{"formula": "ZnHgSSe", "sg": "R3m", "xc": "DFT-PBE", "remark": "doubtful: the gap is so narrow that the bands may be inverted", "CBM effective mass [m_0]": 0.03}
{"formula": "Na3PN2O6", "sg": "Imm2", "case": "(010) surface, 15.7 Å film", "xc": "revPBE", "E_vac − E_CBM [eV]": 2.61}
{"formula": "silver tantalate (AgTaO3)", "sg": "R-3c", "case": "neutral H_i center, 30-atom cell, from the pure elements", "xc": "DFT-r2SCAN", "remark": "doubtful: it includes the strain energy of another functional's geometry", "formation energy [eV]": 0.99}
{"formula": "HfMoN2", "sg": "P-6m2", "case": "O substituting for N, 1 in 18", "xc": "DFT (LDA)", "density of electronic states g(E) within roughly 0.4 eV on either side of the Fermi level [states/eV per atom]": 0.321}
{"formula": "Ti2NbMoN4", "sg": "P3m1", "case": "neutral Nb-on-Ti antisite (site 1 of 2), 32-atom cell, from the pure elements", "xc": "DFT-PBEsol", "formation energy [eV]": 0.65}
{"formula": "NiPt3Si4", "sg": "P2_1/m", "case": "(010) surface plane, 7.1 Å film", "xc": "DFT-PBEsol", "γ_surf [J/m²]": 1.78}
{"formula": "AlCuTi2", "sg": "Pmmm", "case": "(110) surface plane, 4.7 Å film", "xc": "DFT-PBEsol", "remark": "doubtful: it includes the strain energy of another functional's geometry", "γ_surf [J/m²]": 2.07}
{"formula": "wurtzite aluminum arsenide", "case": "(10-10) surface plane, 17.4 Å film", "xc": "HSE06@PBE", "calculated minimum direct energy gap [eV]": 2.361, "measured": "bulk AlAs (phase not stated): smallest direct gap 3.13 eV (4 K)"}
{"formula": "Zr2TiHfO8", "sg": "P-1", "xc": "DFT-PBE", "heat of formation [eV atom⁻¹]": -3.29}
{"formula": "aluminum nitride (AlN)", "case": "thin (10-10)-oriented layer, about 8 Å thick, with In for the outermost Al", "xc": "HSE06@PBE", "calculated minimum direct energy gap [eV]": 1.567}
{"formula": "Ir2Pd3", "sg": "Immm", "case": "(001) surface, 6.8 Å film", "xc": "DFT-PBE", "remark": "doubtful: it includes the strain energy of another functional's geometry", "γ_surf [J/m²]": 1.74}
{"formula": "InScO3", "sg": "Pna2_1", "xc": "MACE-MPA-0 (machine-learned potential)", "volume per atom [Å^3/atom]": 12.2}
{"formula": "Al2CuCo", "sg": "Cmmm", "case": "(010) surface plane, 9.8 Å film", "xc": "DFT-PBE", "work function φ [eV]": 4.38}
{"formula": "Nb2CAs MAX phase", "case": "N_C center, 25% N", "xc": "DFT-r2SCAN", "density of electronic states g(E) within roughly 0.4 eV on either side of the Fermi level [states/eV per atom]": 0.384}
{"formula": "FeNi", "sg": "Cmmm", "xc": "DFT-PBE", "volume per atom [Å^3/atom]": 11.3, "measured": "FeNi (P4/mmm): volume 11.49 Å³/atom (diffraction)"}
{"formula": "GeSi2", "sg": "Cm", "case": "neutral Ge vacancy (site 1 of 4), 36-atom cell, Ge-rich", "xc": "DFT-PBE", "formation energy [eV]": 3.02}